In the lab, Co (P63/mmc) at ambient pressure shows an ordered moment of 1.71 μB (powder, for Co). LDA predicts that hcp cobalt metal (under 15 GPa pressure) has a density of states within about 0.2 eV of the Fermi level of 0.948 states/eV per atom, a spin polarisation near the Fermi level of -35.62 % and a largest spin moment on one atom of 1.532 μB.
PBEsol gives TaNbCN (Pm) (+3% uniaxial deformation along [100]) a density of states within about 0.2 eV of the Fermi level of 0.575 states/eV per atom, an energy relative to the unstrained cell of 3.529 meV/atom and a uniaxial stress, positive in tension of 2.927 GPa.
Measurements on unstrained Pt3Fe (Pm-3m) find an ordered moment of 3.3 μB (for Fe, neutron diffraction). r2SCAN gives Pt3Fe (Pm-3m) (lattice parameters set to Pt3Sn values) a density of states within about 0.2 eV of the Fermi level of 0.767 states/eV per atom, a mean Fermi velocity of 3.823 10⁵ m/s, a spin polarisation near the Fermi level of -26.86 % and a largest spin moment on one atom of 3.607 μB.
PBEsol predicts that InH2F (P4/mmm) (-1.5% uniaxial deformation along [001]) has a density of states within about 0.2 eV of the Fermi level of 0.067 states/eV per atom, an energy relative to the unstrained cell of 2.636 meV/atom and a uniaxial stress, positive in tension of -3.680 GPa.
rev-vdW-DF2 gives TaW (Cmmm) (biaxial ε∥ = +1.2%, (001) plane) a density of states within about 0.2 eV of the Fermi level of 0.728 states/eV per atom, a mean Fermi velocity of 6.543 10⁵ m/s, an energy relative to the unstrained cell of 4.787 meV/atom and a mean in-plane stress, positive in tension of 3.790 GPa.
r2SCAN predicts that Ag2CuAl (P4/mmm) (under 16 GPa pressure) has a density of states within about 0.2 eV of the Fermi level of 0.257 states/eV per atom.
r2SCAN gives TiTaAl4 (F222) a density of states within about 0.2 eV of the Fermi level of 0.803 states/eV per atom, a spin polarisation near the Fermi level of 17.77 % and a largest spin moment on one atom of 0.798 μB.
PBEsol gives β-tin Si (I41/amd) a density of states within about 0.2 eV of the Fermi level of 0.357 states/eV per atom and a mean Fermi velocity of 12.52 10⁵ m/s.
revPBE predicts that Co2CuAl2 (I4/mmm) has a density of states within about 0.2 eV of the Fermi level of 0.717 states/eV per atom, a spin polarisation near the Fermi level of -53.06 % and a largest spin moment on one atom of 1.260 μB.
PBEsol gives PdNi3Pt2Si2 (Pm) a density of states within about 0.2 eV of the Fermi level of 0.502 states/eV per atom.
PBEsol predicts that ZrVC2 (R-3m) has a density of states within about 0.2 eV of the Fermi level of 0.439 states/eV per atom and a mean Fermi velocity of 4.037 10⁵ m/s.
PW91 predicts that gold (Au) (under 4 GPa pressure) has a density of states within about 0.2 eV of the Fermi level of 0.288 states/eV per atom and a mean Fermi velocity of 13.41 10⁵ m/s.
PBE predicts that Mo3Ni (Pm-3m) (lattice parameters set to Fe3Ni values) (remark: doubtful) has a density of states within about 0.2 eV of the Fermi level of 0.536 states/eV per atom.
LDA predicts that IrCu6Al (R-3m) (biaxial ε∥ = -1%, (0001) plane) has a density of states within about 0.2 eV of the Fermi level of 0.494 states/eV per atom, an energy relative to the unstrained cell of 2.822 meV/atom and a mean in-plane stress, positive in tension of -3.659 GPa.
LAK gives ordered Cs0.5K0.5Cr2As2 (C2/m) (under 2 GPa pressure) a density of states within about 0.2 eV of the Fermi level of 0.324 states/eV per atom.
PBEsol gives TaNb2N3 (P-6m2) (biaxial ε∥ = -1.5%, (0001) plane) a density of states within about 0.2 eV of the Fermi level of 0.093 states/eV per atom, an energy relative to the unstrained cell of 12.46 meV/atom and a mean in-plane stress, positive in tension of -12.53 GPa.